Within Stillinger-Weber (force field), a sheet of MoSSe is found to have an average in-plane Young's modulus of the sheet of 96.67 N/m.

HgGa2S4 (space group Ama2) (-1.2% biaxial strain in the (001) plane) was studied in HSE06@PBE, where its theoretical Eg (direct) equals 1.630 eV. When unstrained HgGa2S4 (thiogallate, I-4) is measured, the smallest direct gap is 2.84 eV (300 K, optical).

Within PET-MAD-S 1.6 (machine-learned potential), orthorhombic barium titanium oxide (under biaxial strain of +1.2% in the (001) plane) is found to have a cell volume per atom of 13.3 Å³/atom. Experiment gives unstrained BaTiO3 (Amm2) a volume of 12.87 Å³/atom (diffraction).

Within SevenNet-0 (machine-learned potential), lead zirconium hafnium oxide (Pb3ZrHf2O9) (space group No. 123) (remark: without LO-TO splitting) is found to have an ω_max(Γ) of 741 cm^-1.

Al (space group Fm-3m) (started as I4/mmm) was studied in LDA, where its cell volume per atom equals 15.6 Å³/atom. As measured, it has a volume of 16.41 Å³/atom (diffraction).

Within PBE, lead cadmium sulfide (PbCdS2) (space group No. 123) (in the SnCdS2 lattice) is found to have a C33 of 148.2 GPa, a C44 of 21.79 GPa, a Poisson's ratio (Voigt–Reuss–Hill average) of 0.301, a polycrystalline longitudinal sound velocity of 4.065 km s⁻¹, a shear sound speed (polycrystalline) of 2.169 km s⁻¹ and a Debye characteristic temperature from elastic data of 252.9 K.

Within r²SCAN+D3(BJ), WSe3 (tungsten triselenide) (space group No. 130) is found to have a cell volume per atom of 28.6 Å³/atom.

Within r²SCAN+rVV10, Cu4Ag2GaSn intermetallic (space group No. 38) (under biaxial strain of -2% in the (010) plane) is found to have a DOS near EF (about ±0.2 eV) of 0.258 states/eV per atom.

Within optB88-vdW, rock-salt niobium(IV) carbide (space group No. 225) is found to have a cell volume per atom of 11.4 Å³/atom. When it is measured, the volume is 11.16 Å³/atom (diffraction).

hafnium zirconium nickel phosphide (HfZrNiP) (space group No. 11) was studied in PW91, where its cell volume per atom equals 16.6 Å³/atom.

Within r2SCAN, cubic strontium zirconium oxide (space group No. 221) (under an applied pressure of 4.5 GPa) is found to have a bulk modulus K of 185 GPa. Experimentally, SrZrO3 (Pnma) at ambient pressure has a bulk modulus of 157 GPa (powder, quoted from McKnight et al. and Knight and Bull).

Within rVV10, MAX-phase Cr2CGe (remark: doubtful: it includes the strain energy of another functional's geometry) is found to have a formation energy of -0.02 eV per atom.

TiSiO4 (titanium orthosilicate) (space group No. 65) (in the GeSiO4 lattice) was studied in PBEsol (remark: doubtful), where its total (electronic + ionic) dielectric constant equals 39.2. In the lab, Ti0.5Si0.5O2 (alloy) shows a static permittivity of 23 (sol-gel film calcined at 600 C, 0.5 kHz to 13 MHz, approximate).

La2ScAlO6 (space group I4/m) (at 4 GPa) was studied in PBEsol, where its hole conductivity effective mass (directional harmonic mean) equals 0.949 m0.

Within PET-OMat-S (machine-learned potential), MnTe (manganese(II) telluride) (space group No. 194) (remark: doubtful: it relaxed to a cell whose proportions differ from the given one's by over 8%) is found to have a bulk modulus K of 50 GPa. Experimentally, MnTe (F-43m) has a bulk modulus of 37 GPa (film, from Brillouin-scattering elastic constants).

Within LDA, BaSrTi2O6 (BST50) (space group No. 123) is found to have an effective mass of electrons of 0.53 m0.

IrPt5Ge2Si (space group No. 6) was studied in MACE-MPA-0 (machine-learned potential), where its VRH shear modulus G equals 30.21 GPa, its isotropic Young's modulus in the Voigt–Reuss–Hill (VRH) scheme equals 85.63 GPa, its Poisson's ratio (Voigt–Reuss–Hill average) equals 0.417, its polycrystalline longitudinal sound velocity equals 3.634 km s⁻¹, its shear sound speed (polycrystalline) equals 1.371 km s⁻¹ and its Debye characteristic temperature from elastic data equals 186.2 K.

CdSnO3 (cadmium metastannate) (space group No. 161) was studied in PBE, where its theoretical VBM–CBM gap equals 0.83 eV. When CdSnO3 (Pnma) is measured, the band gap is 3.0 eV (powder).

magnesium zinc tin oxide (MgZnSn4O10) (space group No. 38) was studied in PBE, where its cell volume per atom equals 13.5 Å³/atom.

Within PBE0@PBE, Cd3SeTe2 (space group Cm) (+1% uniaxial strain along [001]) is found to have a theoretical VBM–CBM gap of 1.94 eV.

tungsten molybdenum carbide (W3MoC4) (space group No. 38) (ε = +2.25% along [100], all other strain components zero) was studied in PBE, where its DOS near EF (about ±0.2 eV) equals 0.173 states/eV per atom, its energy difference ΔE with respect to the unstrained lattice equals 10.14 meV/atom and its applied uniaxial stress (σ > 0 for tension) equals 14.34 GPa.

Ge5Si3 (space group No. 156) (ε = +3.6% along [1-100], all other strain components zero) was studied in PBEsol, where its average distance from each atom to its closest neighbor equals 2.419 Å, its shortest Ge–X distance (X in the first shell) equals 2.402 Å and its d_max from Ge to its first coordination shell equals 2.485 Å.

vacancy-ordered double perovskite cesium hexachlorostannate(IV) (+2.4% equibiaxial strain in (001), other strain components zero) was studied in r2SCAN, where its energy difference ΔE with respect to the unstrained lattice equals 2.768 meV/atom and its ⟨σ∥⟩ (tension positive) equals 0.540 GPa.

Within PBEsol, BaCdPb2 (space group Amm2) is found to have a theoretical VBM–CBM gap of 0.00 eV.

LiAlS2 (space group P3m1) (+1.5% biaxial strain in the (0001) plane) was studied in PBEsol, where its perpendicular strain ε⊥ along the (0001) normal equals -1.193 %.

InGa3 intermetallic (space group No. 194) was studied in SCAN (remark: doubtful), where its DOS near EF (about ±0.2 eV) equals 0.349 states/eV per atom.

Within PW91, CaF2 (calcium fluoride) (space group No. 225) (+1% equibiaxial strain in (001), other strain components zero) is found to have an effective mass of electrons of 0.55 m0.

bcc potassium metal was studied in PBEsol, where its C44 equals 2.91 GPa and its Poisson's ratio (Voigt–Reuss–Hill average) equals 0.344. As measured, it has a C44 of 1.88 GPa (cubic, single crystal, 295 K) and a Poisson's ratio of 0.35 (bcc, 298 K, annealed).

Y6AlC2Pb (space group No. 123) (under biaxial strain of -1% in the (001) plane) was studied in LDA, where its perpendicular strain ε⊥ along the (001) normal equals 0.350 %.

rock-salt calcium sulphide was studied in PBE, where its cell volume per atom equals 23.4 Å³/atom. As measured, it has a volume of 23.03 Å³/atom (diffraction).

Within PBEsol, yttrium scandium nitride (YSc5N6) (space group No. 47) (under biaxial strain of +1.6% in the (001) plane) is found to have an energy difference ΔE with respect to the unstrained lattice of 8.021 meV/atom and a ⟨σ∥⟩ (tension positive) of 6.920 GPa.

HfZrO4 (space group Pban) was studied in SevenNet-0 (machine-learned potential), where its cell volume per atom equals 11.5 Å³/atom.